Crystal & Space group & Case & Theory & Remark & Result & expt. \\
\hline
LISe (LiInSe2) & No. 156 & - & PBE+D3(BJ) & doubtful: the gap is so narrow that the bands may be inverted & hole mass (harmonic mean over directions) 0.394 m_e & - \\
arsenopyrite iron sulfarsenide & - & -2% biaxial strain in the (100) plane & LDA & doubtful & hole mass (harmonic mean over directions) 0.872 m_e; energy relative to the unstrained cell 16.93 meV/atom & - \\
HfSnS4 & No. 156 & +1.5% shear strain between [1-100] and [11-20] & GLLB-SC & doubtful & hole mass (harmonic mean over directions) 0.478 m_e & - \\
2H-tungsten(IV) selenide & - & -1% uniaxial strain along [1-100] & GFN1-xTB (tight binding) & - & hole mass (harmonic mean over directions) 0.801 m_e; energy relative to the unstrained cell 1.066 meV/atom; uniaxial stress, positive in tension -1.839 GPa & WSe2 (1H monolayer, P63/mmc): hole mass 0.4 m_e (monolayer, doped, scanning SET compressibility) \\
Hf2SnPtS8 & No. 10 & -2.4% uniaxial strain along [100], other dimensions held & revPBE & - & hole mass (harmonic mean over directions) 0.641 m_e & - \\
In7AlP7As & No. 6 & - & PBEsol & - & hole mass (harmonic mean over directions) 0.137 m_e & - \\
La3AgSiS7 & No. 173 & - & PBE & - & hole mass (harmonic mean over directions) 1.331 m_e & - \\
AlBNAs & No. 187 & +1% biaxial strain in the (0001) plane, other dimensions held & PBE+D3 & - & hole mass (harmonic mean over directions) 1.081 m_e; energy relative to the unstrained cell 4.833 meV/atom; mean in-plane stress, positive in tension 4.811 GPa & - \\
Zr3Ge3N8 & No. 5 & -0.5% biaxial strain in the (100) plane & PBEsol & - & hole mass (harmonic mean over directions) 0.927 m_e; energy relative to the unstrained cell 0.349 meV/atom; mean in-plane stress, positive in tension -0.796 GPa & - \\
HfZrTi2O8 & No. 12 & +0.5% biaxial strain in the (100) plane & PBEsol & - & hole mass (harmonic mean over directions) 1.980 m_e; energy relative to the unstrained cell 0.494 meV/atom; mean in-plane stress, positive in tension 1.512 GPa & - \\
Föppl-structure dilithium peroxide & - & +0.75% biaxial strain in the (0001) plane & r2SCAN & - & hole mass (harmonic mean over directions) 2.941 m_e; energy relative to the unstrained cell 0.566 meV/atom; mean in-plane stress, positive in tension 1.785 GPa & - \\
GaScIn2N4 & No. 8 & - & PBE & - & hole mass (harmonic mean over directions) 0.535 m_e & - \\
lithium hexafluoroarsenate(V) (LiAsF6) & No. 148 & - & r2SCAN & doubtful & hole mass (harmonic mean over directions) 7.753 m_e & - \\
magnesium hafnate (MgHfO3) & No. 99 & - & LDA & doubtful & hole mass (harmonic mean over directions) 1.642 m_e & - \\
W3MoS4Se4 & No. 156 & +2.4% uniaxial strain along [1-100], other dimensions held & PBE+D3(BJ) & - & hole mass (harmonic mean over directions) 0.775 m_e; energy relative to the unstrained cell 6.807 meV/atom; uniaxial stress, positive in tension 4.916 GPa & - \\
ScGaO3 & No. 155 & - & LDA & doubtful & hole mass (harmonic mean over directions) 1.367 m_e & - \\
SbNbC2 & - & 2D sheet, +1.2% uniaxial strain in its plane, at right angles to a shortest lattice vector & LDA & - & hole mass (harmonic mean over directions) 0.662 m_e & - \\
hafnium titanate (HfTiO4) & No. 119 & +2.4% biaxial strain in the (001) plane & PBEsol & - & hole mass (harmonic mean over directions) 2.132 m_e; energy relative to the unstrained cell 12.62 meV/atom; mean in-plane stress, positive in tension 6.907 GPa & - \\
LuScSi2O7 & No. 5 & at 8 GPa & PBEsol & - & hole mass (harmonic mean over directions) 2.745 m_e & - \\
Sc3In2AlN6 & No. 156 & - & revTPSS & - & hole mass (harmonic mean over directions) 0.529 m_e & - \\
PbGeF8 & No. 12 & - & PBE+D3 & doubtful & hole mass (harmonic mean over directions) 8.066 m_e & - \\
Zr4Se3S5 & No. 8 & - & PBE+D3(BJ) & - & hole mass (harmonic mean over directions) 0.545 m_e & - \\
SnGeBi4S8 & No. 12 & - & vdW-DF-C09 & - & hole mass (harmonic mean over directions) 0.166 m_e & - \\
SnGe3O8 & Immm & +2.4% uniaxial strain along [010] & PBEsol & - & hole mass (harmonic mean over directions) 1.350 m_e; energy relative to the unstrained cell 5.926 meV/atom; uniaxial stress, positive in tension 8.050 GPa & - \\
CdHgPCl & No. 25 & -1.2% biaxial strain in the (010) plane & PBE+D3(BJ) & doubtful & hole mass (harmonic mean over directions) 0.470 m_e & - \\
Ba2LaNbO6 & No. 12 & -3% biaxial strain in the (100) plane & LDA & doubtful & hole mass (harmonic mean over directions) 3.203 m_e & - \\
high-temperature clinoenstatite (magnesium metasilicate) & - & -1% uniaxial strain along [010] & PBEsol & - & hole mass (harmonic mean over directions) 3.323 m_e; energy relative to the unstrained cell 0.482 meV/atom; uniaxial stress, positive in tension -1.211 GPa & - \\
Ga2AlN3 & Cm & -1.5% uniaxial strain along [100] & PBEsol & - & hole mass (harmonic mean over directions) 0.562 m_e; energy relative to the unstrained cell 2.297 meV/atom; uniaxial stress, positive in tension -4.319 GPa & - \\
wurtzite aluminium phosphide & - & - & PBE & - & hole mass (harmonic mean over directions) 0.438 m_e; shear modulus (Hill average) 45.66 GPa; Young's modulus (Hill average) 115.7 GPa; elastic constant C11 150.0 GPa; elastic constant C12 56.20 GPa & - \\
Sr2HfTiO6 & P4/mbm & - & rSCAN & doubtful & hole mass (harmonic mean over directions) 1.713 m_e & - \\
Pb2HfZrO6 & No. 107 & - & PBEsol & - & hole mass (harmonic mean over directions) 0.559 m_e & - \\
manganese(II) tantalate (MnTa2O6) & No. 136 & on the lattice of MgTa2O6 & PBE & doubtful & hole mass (harmonic mean over directions) 1.586 m_e & - \\